Crystal, Space group, Case, Functional, Average volume per atom [Å³ per atom], measured
Hf4N3, "C2/m, #12", -, HSE06, 13.2, -
CoPd2CuSn4, "P3m1, #156", -, r2SCAN+rVV10, 18.6, -
Sr2Bi2O2Se3, "C2/m, #12", -, MACE-MPA-0 (machine-learned potential), 25.5, "Sr2Bi2O2Se3 (P21/c): volume 24.33 Å³/atom (295 K, diffraction)"
AuAgF6, R-3, -, PBEsol, 16.8, -
Cs2CrClBr5, I4mm, -, PET-OMat-S (machine-learned potential), 35.9, -
Co3Ga2In2, "R-3m, #166", -, PET-OMat-S (machine-learned potential), 15.3, -
W4Ni, "I4/m, #87", -, SevenNet-l3i5 (machine-learned potential), 15.5, -
Ta4Mo2C3, "P3m1, #156", -, r²SCAN, 13.3, -
reidite (zirconium silicate), "I41/a, #88", at 8 GPa, CHGNet 0.3.0 (machine-learned potential), 9.8, ZrSiO4 (I41/a) at ambient pressure: volume 10.09 Å³/atom (diffraction)
hexagonal ε-niobium nitride, -, -, r2SCAN-L, 10.9, NbN (Fm-3m): volume 10.57 Å³/atom (diffraction)
Li2TlAsS4, "I-42m, #121", -, PBEsol, 21.7, -
Au8Zn2Al, C2/m, -1% biaxial strain in the (100) plane, PET-OMat-S (machine-learned potential), 17.1, -
Pb3CdSe2Te2, "R-3m, #166", -, r²SCAN, 30.2, -
MnVSe3, "P21/m, #11", -, rVV10, 20.2, -
LiAlO2, R3m, -, vdW-DF2, 10.6, LiAlO2 (P41212): volume 10.52 Å³/atom (diffraction)
ordered Sn0.375Ge0.25Si0.375, "P3m1, #156", -, r²SCAN, 25.9, -
Ba3Mg2Cu2Bi4, P-3m1, -, vdW-DF2, 35.5, -
Mg3Hg4Se7, R3m, -, HSE12, 28.0, -
Ti5Ir6Al, "Immm, #71", -, MACE-MPA-0 (machine-learned potential), 14.8, -
HfGe2 (hafnium digermanide), "Cmcm, #63", +2% uniaxial strain along [001], PBEsol, 17.5, unstrained HfGe2 (Cmcm): volume 18.03 Å³/atom (diffraction)
HfWSe4, "P2/m, #10", +0.75% biaxial strain in the (001) plane, rVV10, 23.4, -
BaIn2, Imma, -, PBEsol, 31.2, -
CaNi3O4, "Pm-3n, #223", -, CHGNet 0.3.0 (machine-learned potential), 11.1, -
C2H6Br2SSe, "P21/c, #14", at 1 GPa, HSE06+D3(BJ), 13.7, "C2H6Br2SSe (P21/c) at ambient pressure: volume 14.88 Å³/atom (100 K, diffraction)"
Ta2W2Cu, "I4/mmm, #139", -, LDA, 15.4, -
HgBe3S3Se, "Pmm2, #25", -, LDA, 16.8, -
Ni3AuCu2Sn2, Amm2, -, PBEsol, 13.9, -
cubic double perovskite barium zinc tungstate, -, -, r²SCAN, 13.5, volume 13.37 Å³/atom (diffraction)
Pb3HgS4, "P-43m, #215", -, SCAN, 32.9, -
CrCu5, Cm, -, PBEsol, 11.7, -
Co3Pd2, "P-3m1, #164", -, EAM (force field), 12.8, -
cubic indium(III) oxide, -, -, PBEsol, 13.1, volume 12.94 Å³/atom (diffraction)